PET-MAD-S 1.6 (machine-learned potential) gives NiAs-type NiSb (-1% isotropic strain within the (0001) plane) a cell volume per atom of 16.9 A^3/atom. Measurements on unstrained NiSb (P63/mmc) find a volume of 17.28 Å³/atom (diffraction). MACE-MPA-0 (machine-learned potential) gives PbSi$_{3}$C$_{4}$ [P3m1] (uniaxial [11-20] strain of +1.5%) a softest optical mode frequency at q = 0 (negative if unstable) of 88.61 1/cm. GGA-PBEsol predicts that Al$_{4}$WTi [Amm2] (uniaxial [001] strain of +1%) has a cell volume per atom of 15.2 A^3/atom. MACE-MPA-0 (machine-learned potential) predicts that SnHfSiO6 [P2] has a cell volume per atom of 20.2 A^3/atom. GGA-PBEsol gives Sn$_{5}$Ge$_{11}$ [Pmm2] (-0.75% isotropic strain within the (010) plane) a largest Sn–ligand distance in the first coordination shell of 2.656 Å and a strain component in the direction normal to (010) of 0.495 %. PBE0@PBE gives ZrHfSrBaO$_{6}$ [P4/nmm] (shear strain of +1.5% between the [001] and [110] directions) a calculated E$_{g}$ (direct) of 5.924 eV. AM05 gives Al$_{5}$Co$_{2}$ [P6$_{3}$/mmc] a density of states N(E) averaged over approximately E$_{F}$ ± 0.4 eV of 0.284 states/eV per atom. GGA-PBEsol predicts that Cs3BrI2 [I4/mmm] has an enthalpy of formation of -1.76 eV atom⁻¹.